Computed values

## wurtzite MgO in P63mc, neutral Mg vacancy, 36-atom cell, Mg-rich
DFT (PBE) results
E_f: 8.52 eV

## BiSb3Se4Te2, Br incorporated on the Se sublattice (Br_Se) (site 4 of 4) in a sheet, 1 in 8
DFT (PBEsol) results
remark: doubtful
WF: 4.62 eV

## ordered Sb2Se0.5Te2.5 in P-1, #2, neutral Te vacancy defect (Vac_Te) (site 1 of 3), 30-atom cell
PBE0 results
computed widest DOS gap near the Fermi level E_F: 1.139 eV
computed HOMO-LUMO energy gap ΔE_HL: 1.139 eV

## germanium(II) selenide, isolated sheet
DFT (LDA) results
electron affinity (EA): 3.53 eV

## β-gallium sesquioxide, (100)-oriented surface, 17.9 Å film
DFT (PBEsol) results
electron affinity (EA): 4.87 eV
experimental value: electron affinity 4 eV (single crystal, (100) face, photoemission spectroscopy)

## HfO2 in Pca21, (100) surface, 10.5 Å film
DFT (PBEsol) results
electron affinity (EA): 3.03 eV
experimental value: HfO2 (phase not stated): electron affinity 2.5 eV

## MnNiAl2 in P4/mmm, #123
DFT (PBEsol) results
magnetic moment per atom: 0.54 μ_B/atom
experimental value: Ni0.5Mn0.5Al (alloy, Pm-3m): saturation moment per atom 0.385 μB (4 K, vibrating sample magnetometry)

## MgZnO2 in Cmmm
DFT (r2SCAN) results
computed widest DOS gap near the Fermi level E_F: 2.562 eV
computed HOMO-LUMO energy gap ΔE_HL: 2.562 eV
experimental value: Mg0.5Zn0.5O (alloy): band gap 4.5 eV (film)

## NbTa2VSe8 in P-1
PET-OMat-S (machine-learned potential) results
remark: not the ground state
aggregate shear-wave velocity V_S: 2.611 km/s
elastic Debye temperature θ_D: 304.0 K

## NbMoSe4, Ga incorporated on the Nb sublattice (Ga_Nb) in a sheet, 16.7% Ga
GFN1-xTB (tight binding) results
average DOS within approximately ±0.4 eV of the Fermi level: 0.548 states/eV per atom

## rh-diindium trioxide, (0001)-oriented surface, 4.9 Å film
r2SCAN+rVV10 results
computed band gap: 1.60 eV
experimental value: bulk In2O3 (corundum type, R-3c): band gap 3.0 eV (approximate)

## Cu3Pt in Pm-3m, #221, (111)-oriented surface, 8.5 Å film
DFT (PBE) results
average DOS within approximately ±0.2 eV of the Fermi level: 0.352 states/eV per atom